Calculated properties

Tl5SbO5 (Cmc21, No. 36) by r2SCAN => volume 20.4 Å³ per atom [experimental value: volume = 19.52 Å³/atom (diffraction)]
spinel Na2WO4 by r2SCAN+rVV10 => volume 13.2 Å³ per atom [experimental value: volume = 13.59 Å³/atom (298 K, diffraction)]
Li5Ga4 (P-3m1) by r2SCAN => volume 14.8 Å³ per atom
KNaMg2H6 (Fm-3m) by r2SCAN+rVV10 => volume 11.8 Å³ per atom